Simulation summary

Compound, Symmetry, Case, Method, Remark, Result, expt.
AlH3, Fd-3m, "neutral H vacancy, 64-atom cell", PBE, -, mean outward shift of the defect site's first shell of neighbours -0.043 Å; largest shift of a host atom 0.095 Å, -
Cu3PdAs2 (001) surface, "P-4m2, no. 115", thickness t = 11.8 Å, PW91, -, calculated band gap 0.00 eV, -
aluminum arsenide, "I-4m2, no. 119", "neutral Al vacancy defect (Vac_Al), 32-atom supercell at -1% (001) epitaxial strain", PBE+D4, -, calculated widest gap near the Fermi level 1.125 eV; calculated gap between filled and empty levels 0.000 eV, undoped AlAs (F-43m): band gap = 2.16 eV (approximate)
PtSnZr2S8, "C2/m, no. 12", -, PET-MAD-S 1.6 (machine-learned potential), -, volume 23.0 Å³ per atom, -
boron nitride, "P-6m2, no. 187", "nanosheet, N = 2 layers", r²SCAN+rVV10, doubtful, electron affinity 1.02 eV, "BN (cubic, F-43m): electron affinity = -0.3 eV"
NaCrSe2, R-3m, "(11-20) surface, 5.6 Å film", PBE, -, net magnetic moment 0.75 μB per atom, -
CuBe2, "Fd-3m, no. 227", -, r2SCAN, -, density of states within about 0.4 eV of the Fermi level 0.152 states/eV per atom, -
tantala (010) surface, "Pmmn, no. 59", thickness t = 19.5 Å, rev-vdW-DF2, -, ionization potential 5.80 eV, -
Mg2GeSiN4, "P2_1, no. 4", -, HSE06@PBE, -, calculated widest gap near the Fermi level 4.884 eV; calculated gap between filled and empty levels 4.884 eV, -
La3Sn, Pm-3m, "(111) surface, 5.8 Å film", LDA (VWN), -, density of states within about 0.2 eV of the Fermi level 1.142 states/eV per atom, -
zinc-blende cadmium sulphide (110) surface, -, thickness t = 8.4 Å, rSCAN, -, electron affinity 4.33 eV, CdS (P63mc): electron affinity = 4.5 eV (n-type)
TaNbAl6, P4/mmm, "W substituting for Nb, 1 in 4", PBE, -, density of states within about 0.4 eV of the Fermi level 0.176 states/eV per atom, -
Ti2ZrBa3O9, "P-3m1, no. 164", "neutral O interstitial (O_i), vs. pure elements, 30 atoms/cell", PBEsol, -, formation energy 4.24 eV, -
ordered Si0.5Ge0.5 (11-20) surface, "R-3m, no. 166", 9.9 Å thick hydrogen-passivated film, SevenNet-0 (machine-learned potential), -, surface energy relative to the bulk and H2 molecules 0.117 J/m², -
Ti2NiMnO6, "R3, no. 146", "neutral antisite Mn on the Ni sublattice (Mn_Ni), vs. pure elements, 40 atoms/cell", PBE, -, formation energy -1.64 eV, -
ordered AlTe0.5Se0.5, "R3m, no. 160", "nanosheet, 1-layer-thick film", vdW-DF-cx, doubtful, electron affinity 3.76 eV, -
ZnGa2S4, I-42m, "(101) surface, 18.6 Å film", PBE, -, electron affinity 4.32 eV, -
ZnSn3O4, "Pm-3m, no. 221", -, PBEsol, -, volume 14.7 Å³ per atom, -
manganese monogermanide, "P2_13, no. 198", -, PET-OMat-S (machine-learned potential), -, volume 13.7 Å³ per atom, -
monoclinic indium monoselenide, -, -, PBE+D3(BJ), -, volume 25.7 Å³ per atom, -
TiSiO4, Pmn21, "(010) surface, 9.0 Å film", r2SCAN, -, electron affinity 4.70 eV, -
W2Si3C5, "P3m1, no. 156", -, PBE, -, density of states within about 0.4 eV of the Fermi level 0.358 states/eV per atom, -
carbon, "Fd-3m, no. 227", "neutral vacancy (Vac_C), 32-atom host supercell", PBE, -, mean outward shift of the defect site's first shell of neighbours 0.119 Å; largest shift of a host atom 0.119 Å, -
MoVH, "Cm, no. 8", -, PBE, -, lowest optical phonon at the zone centre (negative if imaginary) 155.5 cm⁻¹, -
cubic rhenium trioxide, -, "Ta-on-Re substitution (Ta_Re), doped with 12.5% tantalum", PBE, -, density of states within about 0.4 eV of the Fermi level 0.237 states/eV per atom, -
In4Ga4As7P, Pm, -, PET-OMAD-S+D3(BJ) (machine-learned potential), -, bulk modulus 64 GPa, -
Al2Ga3P2As3 (11-20) surface, "R3m, no. 160", thickness t = 8.0 Å, PBE+D3, -, electron affinity 4.14 eV, -
chromium oxybromide, "Pmmn, no. 59", -, rev-vdW-DF2, -, volume 17.4 Å³ per atom, volume = 17.40 Å³/atom (diffraction)
Mo2S2SeTe, -, sheet, PBEsol, doubtful, electron affinity 3.50 eV, -
Al3Pt2 (10-10) surface, "P-3m1, no. 164", thickness t = 3.6 Å, PBE, -, density of states within about 0.2 eV of the Fermi level 0.542 states/eV per atom, -
TaTiSi2 (11-20) surface, "R-3m, no. 166", thickness t = 5.4 Å, rev-vdW-DF2, -, density of states within about 0.2 eV of the Fermi level 0.958 states/eV per atom, -
arsenic, "Cmce, no. 64", "nanosheet, N = 3 layers", r²SCAN+D4, -, electron affinity 4.12 eV, -